Simulation summary

PbPtTe in Pca21 by r2SCAN+rVV10 → ΔHf -0.4 eV per atom
WMnKF6 in Pmmm by r2SCAN+U → ΔHf -2.8 eV per atom
W2BiNaO8 in I-4 by HSE → calculated direct gap Eg^dir 4.82 eV, theoretical density 7.53 g cm⁻³ [lab value: W2BiNaO8 (alloy, I41/a): band gap 3.5 eV (300 K, optical transmission)]
TiCs2I6 in Fm-3m by r2SCAN+rVV10 → ΔHf -1.3 eV per atom
Au2HgSiTe4 in I-4 by r2SCAN+rVV10 → theoretical density 7.74 g cm⁻³, energy relative to competing phases 77 meV atom⁻¹, cohesive energy of the solid 2.93 eV per atom
CuCs3I2F3 in P-1 by r²SCAN → theoretical density 4.10 g cm⁻³, energy relative to competing phases 47 meV atom⁻¹, cohesive energy of the solid 3.28 eV per atom
CaO2H2 in Pmmn by GGA-PBE → magnetic moment per atom 0.0 μB/atom
V2MnO5 in P-1 by PBE+U (remark: the magnetic order is undecided) → magnetic moment per atom 0.9 μB/atom